MgZn2In3Al4SnSbN12 (space group P1) was studied in r²SCAN, where its calculated minimum direct energy gap equals 1.35 eV.
Within HSE06+D3, T2-MgAl₂C₂ (space group No. 164) is found to have a calculated minimum direct energy gap of 3.90 eV, a mass per unit volume of 3.11 g/cc and an energy above the convex hull of competing phases of -59 meV/atom.
O4 Sb1 Sc1 (space group No. 109) was studied in HSE06, where its calculated minimum direct energy gap equals 3.03 eV and its calculated SOC-corrected band gap equals 3.04 eV.
Within HSE06, Ag1 Ba2 Ga1 O4 (space group No. 123) is found to have a calculated minimum direct energy gap of 3.06 eV and a calculated SOC-corrected band gap of 2.67 eV.
Mo12 Nb1 O48 Sb1 Zr4 (space group No. 157) was studied in HSE06, where its calculated minimum direct energy gap equals 2.61 eV and its calculated SOC-corrected band gap equals 2.58 eV.
ordered Cs₀.₅Rb₀.₅VF₃ (space group No. 194) was studied in r²SCAN+U, where its calculated minimum direct energy gap equals 3.01 eV.
Within HSE06, Cs1 Nd1 Te2 (space group No. 194) (remark: 4f levels left out) is found to have a calculated minimum direct energy gap of 2.55 eV and a calculated SOC-corrected band gap of 1.58 eV.
Ag2 Cd1 Ge1 Se2 Te2 (space group No. 5) was studied in r²SCANh, where its calculated minimum direct energy gap equals 0.77 eV, its mass per unit volume equals 5.81 g/cc and its energy above the convex hull of competing phases equals 18 meV/atom.
Gd1 Hf2 N2 O4 Rb3 (space group No. 12) was studied in HSE06, where its calculated minimum direct energy gap equals 3.22 eV and its calculated SOC-corrected band gap equals 3.13 eV.
Cu1 Li1 Lu2 Se4 (space group No. 6) was studied in HSE06, where its calculated minimum direct energy gap equals 2.40 eV and its calculated SOC-corrected band gap equals 2.04 eV.
Within HSE06, Cu4Nb4Mo3Se14 (space group R-3) is found to have a calculated minimum direct energy gap of 0.89 eV.
Within HSE06, Al1 Fe2 Ta1 (space group No. 139) is found to have a calculated minimum direct energy gap of 1.76 eV and a calculated SOC-corrected band gap of 1.44 eV.
γ-Ca₂SiO₄ was studied in HSE06, where its calculated minimum direct energy gap equals 6.11 eV.
Within HSE06, K13Ag2P5 (space group P63/mmc) is found to have a calculated minimum direct energy gap of 1.17 eV and a calculated SOC-corrected band gap of 1.09 eV.
PbSnSeS (space group Cm) was studied in HSE06, where its calculated minimum direct energy gap equals 1.28 eV.
Within HSE06, Cu1 O6 V2 (space group No. 15) is found to have a calculated minimum direct energy gap of 3.61 eV, a mass per unit volume of 3.74 g/cc and an energy above the convex hull of competing phases of 13 meV/atom.
B2 Ca1 O4 (space group No. 173) was studied in HSE06, where its calculated minimum direct energy gap equals 7.84 eV.
Within HSE06, Al17 Gd12 N3 O45 Si3 (space group No. 1) is found to have a calculated minimum direct energy gap of 4.16 eV and a calculated SOC-corrected band gap of 4.16 eV.
TiSiO4 (space group Cmcm) was studied in HSE06, where its calculated minimum direct energy gap equals 3.47 eV.
Within r²SCANh, Cu1 S2 Sc1 (space group No. 156) is found to have a calculated minimum direct energy gap of 2.47 eV and a mass per unit volume of 3.94 g/cc. As measured, it has a smallest direct gap of 2.3 eV (optical absorption).
Within HSE06, Zr3GeO8 (space group P-43m) is found to have a calculated minimum direct energy gap of 5.74 eV and a calculated SOC-corrected band gap of 5.70 eV.
Within HSE06, Bi2 S1 Se2 (space group No. 62) is found to have a calculated minimum direct energy gap of 1.68 eV.
Within HSE06, Na1 O6 Sb1 Sr3 (space group No. 5) is found to have a calculated minimum direct energy gap of 4.16 eV.
Within HSE06, Cl1 Ga1 S2 Zn1 (space group No. 164) is found to have a calculated minimum direct energy gap of 0.43 eV.
Within HSE06, Al1 As4 Cu1 Si2 (space group No. 111) is found to have a calculated minimum direct energy gap of 0.86 eV.
GdFeO3-type PrTiO₃ was studied in HSE06 (remark: 4f levels left out), where its calculated minimum direct energy gap equals 1.97 eV.
In2 O5 Ti1 (space group No. 63) was studied in HSE06, where its calculated minimum direct energy gap equals 4.52 eV.
CaMg5MnO8 (space group Immm) was studied in HSE06, where its calculated minimum direct energy gap equals 4.54 eV, its mass per unit volume equals 3.66 g/cc and its energy above the convex hull of competing phases equals 56 meV/atom.
Within HSE06, Cr1 Cs2 O4 (space group No. 62) is found to have a calculated minimum direct energy gap of 4.68 eV.
Within HSE06+D3, Cs2 Hf1 I6 (space group No. 225) is found to have a calculated minimum direct energy gap of 2.98 eV, a calculated SOC-corrected band gap of 2.72 eV, a mass per unit volume of 5.37 g/cc and an energy above the convex hull of competing phases of -68 meV/atom.
Al5 Cs1 Sb4 Te2 (space group No. 119) was studied in HSE06, where its calculated minimum direct energy gap equals 1.73 eV and its calculated SOC-corrected band gap equals 1.54 eV.
Ac2 O3 (space group No. 11) was studied in HSE06, where its calculated minimum direct energy gap equals 4.11 eV.